At the r²SCAN+U level, Fe7O9F3 [R3] shows a computed direct band gap of 1.86 eV.
According to DFT-r2SCAN, GdLiSe4Si [Pnma, No. 62] (remark: the magnetic order is undecided) has a largest atomic magnetic moment of 6.99 μB, a saturation magnetization of 0.00 T and an energy of the lowest non-ferromagnetic order relative to the ferromagnetic state of 0.0 meV per magnetic atom.
According to DFT-r2SCAN, Ag2K2S4Ti [P42/mcm, No. 132] has a density of 3.42 g cm⁻³, an E_compound − E_competing phases of -18 meV per atom and a cohesive energy (E_coh) of 3.80 eV atom⁻¹.
At the r²SCAN+D4 level, (C4H6O4)(HCl)2 [P-1] shows a density of 1.57 g cm⁻³ and an E_compound − E_competing phases of 120 meV per atom.
According to DFT-r2SCAN, BGa3H16Li4 [Cm, No. 8] has a magnetic moment per atom of 0.00 μB/atom.
At the DFT-PBE level, GeVZr [I4/mmm, No. 139] shows a magnetic moment per atom of 0.00 μB/atom.
According to DFT-HSE06, bromine chloride [P1, No. 1] has a computed direct band gap of 2.13 eV.
At the DFT-r2SCAN level, LaPtZn2 [Pnma, No. 62] (spin polarisation off) shows a volume of 20.0 Å³ per atom.
According to DFT-r2SCAN, orthorhombic MnNiSi has a density of 6.55 g cm⁻³, a cohesive energy (E_coh) of 4.71 eV atom⁻¹ and a density of states at the Fermi energy of 0.244 per eV per atom.
At the DFT-PBE level, AsGdNi [P63/mmc, No. 194] shows a magnetic moment per atom of 2.36 μB/atom.
At the DFT-r2SCAN level, EuMnO2 [P4/mmm, No. 123] shows a density of states at the Fermi energy of 1.04 per eV per atom.
According to r²SCAN+U, SrFeO2Cl [Cmcm] has a volume of 15.8 Å³ per atom.
At the DFT-r2SCAN level, EuRh2Si2 [I4/mmm, No. 139] shows a density of 8.05 g cm⁻³, an E_compound − E_competing phases of -100 meV per atom, a cohesive energy (E_coh) of 5.55 eV atom⁻¹ and a density of states at the Fermi energy of 0.53 per eV per atom.
At the HSEsol level, Br6CsGe2Tl [Fm-3m, No. 225] shows a computed E_g of 0.69 eV.
In the lab, TlReO4 (P21/c) shows a volume of 18.22 Å³/atom (diffraction). At the DFT-r2SCAN level, thallium(I) perrhenate [P4/nbm, No. 125] shows a volume of 18.5 Å³ per atom.
Experiment gives CrVO4 (Cmcm) an optical gap of 2.62 eV (from a Tauc plot for direct transitions, at room temperature, by optical absorption, on a pressed polycrystalline pellet). At the G0W0@HSE06 level, orthorhombic chromium orthovanadate shows a minimum spin-conserving direct band gap (HSE06+G0W0) of 4.44 eV, a CBM exchange splitting (G0W0, HSE06 starting point) of 0.00 eV, a HSE06+G0W0 band gap of 4.18 eV and a valence band edge spin splitting (HSE06+G0W0) of 0.00 eV.